Calculated properties

Formula, Space group, System, Method, Result, lab value
tetragonal CaPbTi2O6, P4/mmm, -, GGA-PBE, enthalpy of formation -2.70 eV atom⁻¹, -
monoclinic ordered MgSnSe1.5Te1.5, Cm, -, GGA-PBEsol, "near-Fermi-level density of states (DOS, window half-width ≈ 0.2 eV) 0.305 states/eV per atom", -
Pt2Pd2GeSi, Cm, "+2.4% uniaxial strain along [010], other dimensions held", GGA-PBEsol, calculated energy gap 0.00 eV, -
Ag6AlAs, Pmm2, -, r²SCAN+rVV10, "near-Fermi-level density of states (DOS, window half-width ≈ 0.2 eV) 0.259 states/eV per atom", -
6H-CdI2, P-3m1, -1.5% biaxial strain in the (0001) plane, HSE06@PBE, calculated energy gap 2.90 eV, unstrained CdI2 (phase not stated): band gap = 3.5 eV
orthorhombic ordered Cd0.375Zn0.625, Pmm2, at 9 GPa, PET-MAD-S 1.6 (machine-learned potential), average volume per atom 15.5 A^3/atom, -
gamma′-NbCo3, -, -, CHGNet 0.3.0 (machine-learned potential), incompressibility 211 GPa, -
trigonal EuMg2Bi2, P-3m1, -, GGA-PBEsol, enthalpy of formation -0.59 eV atom⁻¹, -
Cd4MgSe5, I-4m2, -, r²SCAN, density ρ 5.090 g/cm³; mean nearest-neighbour distance 2.632 angstrom; unit cell dimension a 4.318 angstrom; unit cell dimension c 30.40 angstrom; average Mg-site bond length (4 nearest neighbors) 2.577 angstrom, -
Sr2ZrHfO6, I4/m, -, HSE06@PBE, calculated minimum direct energy gap 5.705 eV, -
trigonal LiAgB2Si2, P-3m1, -, GGA-PBE, enthalpy of formation 0.15 eV atom⁻¹, -
trigonal ordered Ga0.5In0.5As, P3m1, on the lattice of GaInP2, PBE0, calculated minimum direct energy gap 1.802 eV, "Ga0.5In0.5As (alloy, F-43m): band gap = 0.72 eV (polycrystal, 300 K, direct, n = 5e16 to 2.5e18 cm-3, photoconductivity)"
BaCd3O4, Pm-3m, -, WC, calculated energy gap 0.00 eV, -
In5GaPBi5, Pmm2, -, PBE+D3(BJ), enthalpy of formation 0.04 eV atom⁻¹, -
orthorhombic ordered Hf0.5Ti0.5Si, Pmc21, "+2.4% uniaxial strain along [100], other dimensions held", CHGNet 0.3.0 (machine-learned potential), elastic strain energy 4.807 meV atom⁻¹; tension-positive uniaxial stress 3.950 GPa, -
hexagonal ZnS, P6422, -, GGA-PBE, calculated minimum direct energy gap 1.574 eV, "ZnS (β, F-43m): band gap = 3.6 eV (0 K)"
tetragonal ordered In0.25Ga0.25Al0.5N, P-42m, at 7.5 GPa, GW (G0W0@PBEsol), calculated minimum direct energy gap 3.020 eV, -
rhombohedral Ga2CS, R3m, -1% uniaxial strain along [0001], HSE06@PBE, calculated minimum direct energy gap 2.075 eV, -
orthorhombic Pb2ScTaO6, Amm2, -, SevenNet-0 (machine-learned potential), average volume per atom 14.2 A^3/atom, -
AuAlSe2, Pmn21, -, DFT-LDA, electron band mass 0.26 mₑ, -
L10 FePd, -, -, GGA-PBE, average volume per atom 13.9 A^3/atom, -
rhombohedral Co2Pd2Fe, R3m, -, PET-OMat-S (machine-learned potential), enthalpy of formation 0.04 eV atom⁻¹, -
Ag5PS4Cl2, Amm2, -, HSE06@PBE, calculated energy gap 2.60 eV, "band gap = 2.71 eV (powder, UV-vis-NIR diffuse reflectance)"
SnSSe, -, "sheet, +2.25% uniaxial strain in its plane, at right angles to a shortest lattice vector", PET-OMat-S (machine-learned potential), elastic strain energy 3.541 meV atom⁻¹; uniaxial stress (tension positive) 1.200 N/m, -